Formula & Symmetry & Theory & Remark & Calculated band gap [eV] & experiment \\
\hline
As4Se3 & Pnma & hybrid DFT (HSE06) & - & 2.11 & - \\
Mg$_2$SrSb$_2$ & No. 164 & r2SCAN+rVV10 & - & 1.31 & - \\
PbMnCo$_2$ & No. 225 & DFT (r2SCAN) & - & 0.00 & - \\
BiTaO4 & Pnna & HSE06+D3 & - & 4.54 & BiTaO4 (P-1): band gap 2.77 eV (powder, UV-visible diffuse reflectance) \\
Sn$_2$Pr$_2$O$_7$ & No. 227 & DFT (r2SCAN) & 4f levels left out & 3.49 & - \\
AlAgTeS & No. 9 & hybrid DFT (HSE06) & - & 2.40 & - \\
Sr$_3$As$_4$ & No. 43 & hybrid DFT (HSE06) & - & 1.17 & - \\
ilmenite SnCdO$_3$ & No. 148 & hybrid DFT (HSE06) & - & 2.63 & band gap 3.07 eV (ilmenite) \\
BiIn2Te3 & Immm & r2SCAN+rVV10 & - & 0.00 & - \\
PdSnSe2 & Imma & r2SCAN+rVV10 & - & 0.00 & - \\
SiTeSe & No. 14 & hybrid DFT (HSE06) & - & 2.47 & - \\
RbHgCl3 & Pnma & hybrid DFT (HSE06) & - & 4.11 & - \\
BaLi$_2$Te$_2$ & No. 139 & r2SCAN+rVV10 & - & 1.64 & - \\
Mg3P2 & P42/nmc & hybrid DFT (HSE06) & - & 2.10 & Mg3P2 (Ia-3): band gap 1.6 eV (approximate value) \\
AlSiAs & No. 160 & hybrid DFT (HSE06) & - & 1.62 & - \\
DyCsO$_2$ & No. 194 & hybrid DFT (HSE06) & 4f levels left out & 4.18 & - \\